Simulation summary

| compound | space group | case | method | remark | result | lab value |
|---|---|---|---|---|---|---|
| CuAl$_{4}$ | R-3m, No. 166 | - | r²SCAN | - | intrinsic resistivity at 300 K 5.1 uOhm cm | - |
| InGa$_{3}$AsBi$_{3}$ | Amm2, No. 38 | -0.5% equibiaxial strain in (001) | GGA-PBEsol | without LO-TO splitting | highest Γ-point phonon frequency 215 cm-1 | - |
| Na$_{2}$HgS$_{2}$ | I4/mmm, No. 139 | - | PET-OMAD-S (machine-learned potential) | - | softest optical mode frequency at q = 0 (negative if unstable) 18.86 cm-1 | - |
| C15 ZrCo$_{2}$ | Fd-3m, No. 227 | uniaxial strain ε = -0.8% along [001] | MS2 | - | atomic volume 13.1 Å^3/atom | unstrained ZrCo2 (Fd-3m): volume 13.89 Å³/atom (diffraction) |
| TaPtIn | F-43m, No. 216 | - | MS2 | - | hole conductivity effective mass (directional harmonic mean) 0.252 m0 | - |
| Ti$_{2}$InN | R-3m, No. 166 | - | HSE | - | density of states within about 0.2 eV of the Fermi energy 0.363 states/eV per atom; mean Fermi speed 3.425 10⁵ m/s | - |
| MgPtPdSi | Pmmm, No. 47 | - | r²SCAN | - | atomic volume 14.5 Å^3/atom | - |
| RbNaCdTe$_{2}$ | I-4m2, No. 119 | - | r2SCAN+D4 | - | atomic volume 34.6 Å^3/atom | - |
| ordered Mg$_{0.5}$Zn$_{0.5}$O | P-6m2, No. 187 | - | PET-MAD-S 1.6 (machine-learned potential) | - | average κ$_{L}$ at 300 K 31.12 W/(m K); lattice thermal conductivity perpendicular to the c axis at 300 K 24.92 W/(m K); c-axis phonon thermal conductivity κ$_{ph}$ at T = 300 K 43.51 W/(m K); orientation-averaged phonon thermal conductivity at 300 K for isotopically pure material 32.50 W/(m K) | - |
| Ti$_{3}$InN$_{2}$ | P6$_{3}$/mmc, No. 194 | - | TM | - | density of states within about 0.4 eV of the Fermi energy 0.520 states/eV per atom | - |
| Mg$_{3}$Pd$_{2}$CuGa$_{3}$ | P-62m, No. 189 | - | r²SCAN | - | atomic volume 15.9 Å^3/atom | - |
| K3Ta2PO9 | P-3m1 | - | HSE | - | calculated energy band gap 3.86 eV | - |